TaTe2 (space group R-3m) by r2SCAN+rVV10 => unscreened plasma energy of free electrons 3.99 eV, least unscreened plasma energy over polarisations 1.97 eV, lowest plasmon 7.67 eV, sunlight absorbed by an opaque piece 58 %, daylight through a 10 nm film 58 %, width of hyperbolic range 0.26 eV [measured: TaTe2 (C2/m): plasma energy = 2.83 eV (in the basal plane, 300 K, ab-plane reflectance)]